Measurements on unstrained PbF2 (Fm-3m) find a volume of 17.46 Å³/atom (diffraction). PET-OMAD-S (machine-learned potential) gives cubic lead fluoride (+1.2% biaxial strain in the (001) plane) a volume of 17.3 Å³ per atom.